Simulation summary

formula & symmetry & case & method & computed E$_{g}$ (direct) [eV] & measured \\
\hline
SrB2SiS6 & P1 & - & DSH & 4.396 & - \\
GaPO4 & I-4 & +1% uniaxial strain along [110] & vdW-DF3-opt2 & 4.888 & unstrained GaPO4 (P3121): band gap = 7.1 eV \\
ordered MgS$_{0.25}$Se$_{0.75}$ & R3m, No. 160 & - & LDA & 2.570 & - \\
Ba2ZrTiN4 & P4mm & - & HSE03 & 1.720 & - \\